First-principles data

ordered Cd0.8Hg0.2S0.8Te0.2 [Cm], biaxially strained by -0.8% in the (001) plane
functional: DFT (PBEsol)
atomic volume: 26.4 Å^3/atom

MnS [P42/mnm]
functional: MACE-MPA-0 (machine-learned potential)
atomic volume: 23.8 Å^3/atom
experiment: MnS (F-43m): volume = 21.95 Å³/atom (diffraction)

Mn4PdPtNi4 [P4/m]
functional: r2SCAN+rVV10
atomic volume: 12.7 Å^3/atom

Mg2V2O7 [P-1], -1% strain applied along the [010] axis
functional: DFT (PBEsol)
atomic volume: 12.0 Å^3/atom
experiment: unstrained Mg2V2O7 (P-1): volume = 12.13 Å³/atom (diffraction)

Ca2Co2CuO5 [Amm2], biaxially strained by +2% in the (001) plane
functional: DFT (r2SCAN)
remark: doubtful: the run may have ended in a false, metastable or unconverged electronic or spin state
atomic volume: 12.0 Å^3/atom

Li4RuO4 [I4/m]
functional: DFT (PBEsol)
atomic volume: 10.1 Å^3/atom

Pt4Cu3Al [I4/mmm], biaxially strained by +2% in the (001) plane
functional: DFT (r2SCAN)
atomic volume: 13.7 Å^3/atom

In3Ga3NP4As [P1], biaxially strained by -1.5% in the (010) plane
functional: r2SCAN+D4
atomic volume: 20.8 Å^3/atom